Simulation summary

formula	space group	case	method	remark	result	measured
tetragonal RhPb2	I4/mcm, tetragonal	-	r2SCAN meta-GGA	-	lattice constant a 6.725 Å; lattice constant c 5.888 Å	a = 6.664, c = 5.865 Å (C16 type)
tetragonal Na2PdH2	I4/mmm, tetragonal	-	r2SCAN meta-GGA	-	lattice constant a 3.538 Å; lattice constant c 11.255 Å	-
zinc-blende indium monoarsenide	-	-	DFT (PBEsol)	-	lattice constant a 6.123 Å	a = 6.06 Å (unstrained)
orthorhombic Rh2Ge	Pnma, orthorhombic	lattice parameters b < a < c	r2SCAN meta-GGA	-	lattice constant a 5.493 Å; lattice constant b 4.012 Å; lattice constant c 7.577 Å	a = 5.44, b = 4, c = 7.57 Å (diffraction, on the paper's own axes)
Pca2₁ HfO2 with Zr on 25% of cation sites, the dopants filling neighbouring cation planes one after another along a	-	fully relaxed Hf24Zr8O64 supercell	HSE06 hybrid DFT	-	lattice constant a 5.250 Å; lattice constant b 5.040 Å; lattice constant c 5.067 Å	-
wurtzite Al0.67Sc0.33N with La on 2.08% of the cation sites	-	stress-free, one quasi-random Al31Sc16LaN48 cell	r2SCAN meta-GGA	not checked against measurements	lattice constant a 3.281 Å; lattice constant c 5.032 Å	-
polar orthorhombic (Pca21) Hf0.5Zr0.5O2 with Y on 3.12% of the cation sites, Sc on 3.12% of the cation sites and compensating vacancies on 1.56% of the O sites	-	stress-free, one quasi-random Hf15Zr15YScO63 cell	r2SCAN+rVV10	not checked against measurements	lattice constant a 5.251 Å; lattice constant b 5.050 Å; lattice constant c 5.084 Å	-
polar orthorhombic (Pca21) ZrO2	-	(011) film, biaxial in-plane strain of +2%	DFT (PBEsol)	not checked against measurements	lattice constant a 5.362 Å; lattice constant b 5.054 Å; lattice constant c 5.087 Å	-
wurtzite AlN with Zn on 4.17% of the cation sites and Zr on 4.17% of the cation sites	-	stress-free, one quasi-random Al44Zn2Zr2N48 cell	r2SCAN+rVV10	not checked against measurements	lattice constant a 3.133 Å; lattice constant c 4.997 Å	-
hexagonal ZrNiGa	P-62m, hexagonal	-	r2SCAN meta-GGA	-	lattice constant a 6.846 Å; lattice constant c 3.447 Å	-
sphalerite-structure GaN:Sc (41.7 at.% of cations)	-	fully relaxed, single Ga28Sc20N48 SQS	r2SCAN+rVV10	-	lattice constant a 4.646 Å	-
Y-doped wurtzite Al0.67Sc0.33N with Y on 8.33% of cation sites	-	fully relaxed, single Al28Sc16Y4N48 SQS	r2SCAN+rVV10	not checked against measurements	lattice constant a 3.327 Å; lattice constant c 5.022 Å	-
beryllium-doped cubic rocksalt Al0.67Sc0.33N (6.25% of cation sites) with a compensating nitrogen deficiency of 2.08% of the N sites	-	fully relaxed, single Al29Sc16Be3N47 SQS	r2SCAN+rVV10	not checked against measurements	lattice constant a 4.215 Å	-
polar orthorhombic (Pca21) Hf0.5Zr0.5O2 with Ti on 6.25% of the cation sites	-	film orientation (001), -2% biaxial strain, Hf15Zr15Ti2O64 simulation cell, one quasi-random structure	DFT (PBEsol)	not checked against measurements	lattice constant a 5.129 Å; lattice constant b 4.914 Å; lattice constant c 5.109 Å	-
polar orthorhombic (Pca21) ZrO2 with Se on 6.25% of the anion sites	-	fully relaxed Zr32O60Se4 supercell	r2SCAN meta-GGA	not checked against measurements	lattice constant a 5.359 Å; lattice constant b 5.148 Å; lattice constant c 5.201 Å	-
anatase TiO2 with 1 Hf for Ti in 8 formula units	-	(101) film at -2% biaxial strain, space group Cm, the ideal anatase cell's axes	DFT-LDA	not checked against measurements	lattice constant a 3.804 Å; lattice constant b 3.692 Å; lattice constant c 9.560 Å; volume per formula unit 33.53 Å³; largest deviation of a cell angle from 90° 2.7 degrees	-
tetragonal PtHg2	P4/mmm, tetragonal	-	DFT (PBEsol)	the lattice has imaginary phonons at 295 K in one or more functionals	lattice constant a 4.726 Å; lattice constant c 2.927 Å	a = 4.68, c = 2.91 Å
polar orthorhombic (Pca21) ZrO2 with Ti on 6.25% of the cation sites	-	(111) film at 0% biaxial strain, one quasi-random Zr30Ti2O64 cell	DFT (PBEsol)	not checked against measurements	lattice constant a 5.251 Å; lattice constant b 5.027 Å; lattice constant c 5.052 Å	-
charge-compensated Y/Gd co-doped polar orthorhombic Hf0.5Zr0.5O2 (Pca2_1) with Y on 3.12% and Gd on 3.12% of cation sites and vacancies on 1.56% of O sites	-	fully relaxed, single Hf15Zr15YGdO63 SQS	r2SCAN meta-GGA	not checked against measurements	lattice constant a 5.281 Å; lattice constant b 5.068 Å; lattice constant c 5.107 Å	-
zinc-blende Ga0.75Sc0.25N with charge-compensating vacancies on 2.08% of the cation sublattice and 2.08% of the N sublattice	-	fully relaxed, single Ga35Sc12N47 SQS	DFT-LDA	-	lattice constant a 4.559 Å	-
wurtzite GaN with Zn on 16.7% of the cation sites and Ti on 16.7% of the cation sites	-	stress-free, one quasi-random Ga32Zn8Ti8N48 cell	r2SCAN meta-GGA	not checked against measurements	lattice constant a 3.217 Å; lattice constant c 5.194 Å	-
perovskite SrTiO3 supercell of 4 formula units with 1 Ti replaced by Al and another 1 by Nb	-	most favorable arrangement found, cell and ions relaxed, space group P4/m, referred to pseudo-cubic axes a ≤ b ≤ c	DFT (PBEsol)	not checked against measurements	lattice constant a 3.869 Å; lattice constant b 3.869 Å; lattice constant c 3.915 Å; volume per formula unit 58.60 Å³; mean bond angle at the anions that join octahedra 172.0 degrees	-
w-AlN:(Si,C) with Si substituting 2.08% of cations and C substituting 2.08% of anions	-	fully relaxed, single Al47SiCN47 SQS	r2SCAN meta-GGA	not checked against measurements	lattice constant a 3.107 Å; lattice constant c 4.980 Å	-
layered h-ZnO (constrained flat) with 25% Mg on the cation sublattice and the dopants successively filling adjacent c-planes	-	fully relaxed Zn36Mg12O48 supercell	DFT-LDA	not checked against measurements	lattice constant a 3.402 Å; lattice constant c 4.310 Å	-
Mn-doped polar orthorhombic Hf0.5Zr0.5O2 (Pca2₁) with Mn on 6.25% of cation sites and charge-compensating vacancies on 3.12% of O sites	-	fully relaxed, single Hf15Zr15Mn2O62 SQS	HSE06 hybrid DFT	not checked against measurements	lattice constant a 5.248 Å; lattice constant b 5.043 Å; lattice constant c 5.099 Å	-
sphalerite-type AlN with Mg and Hf occupying 4.17% and 4.17% of the cation sublattice, respectively	-	fully relaxed, single Al44Mg2Hf2N48 SQS	r2SCAN meta-GGA	not checked against measurements	lattice constant a 4.408 Å	-
rutile-phase TiO2 doped substitutionally with 1 Al in place of Ti and interstitially with 1 H per 8 formula units	-	(110) film commensurately strained to a MoO2 substrate, minimum-energy configuration among those examined, P1, ideal rutile axes ordered a ≤ b	DFT (PBEsol)	not checked against measurements	lattice constant a 4.691 Å; lattice constant b 4.798 Å; lattice constant c 2.773 Å; volume per formula unit 31.20 Å³; largest deviation of a cell angle from 90° 1.6 degrees	-
perovskite SrZrO3:Ca (6 Ca_Sr per 8 f.u.)	-	one quasi-random atomic arrangement, vanishing stress tensor, symmetry P21/m, pseudo-cubic axes a, b, c from shortest to longest	DFT-LDA	not checked against measurements	lattice constant a 3.973 Å; lattice constant b 3.981 Å; lattice constant c 3.991 Å; volume per formula unit 63.11 Å³; mean bond angle at the anions that join octahedra 146.3 degrees; largest deviation of a cell angle from 90° 1.7 degrees	-
In and Y co-doped wurtzite AlN (8.33% and 8.33% of cation sites, respectively)	-	fully relaxed, single Al40In4Y4N48 SQS	HSE06 hybrid DFT	not checked against measurements	lattice constant a 3.198 Å; lattice constant c 5.086 Å	-
Gd-doped wurtzite GaN with Gd on 8.33% of cation sites	-	film orientation (0001), +1% biaxial strain, Ga44Gd4N48 simulation cell, one quasi-random structure	DFT (PBEsol)	not checked against measurements	lattice constant a 3.272 Å; lattice constant c 5.194 Å	-
hexagonal HfCo6Ge6	P6/mmm, hexagonal	-	r2SCAN meta-GGA	-	lattice constant a 5.005 Å; lattice constant c 7.681 Å	-
polar orthorhombic (Pca21) ZrO2 with 6.25% Ce on the cation sites, the dopants filling adjacent cation planes in turn, normal to the b axis	-	fully relaxed Zr30Ce2O64 supercell	DFT-LDA	-	lattice constant a 5.230 Å; lattice constant b 5.043 Å; lattice constant c 5.057 Å	-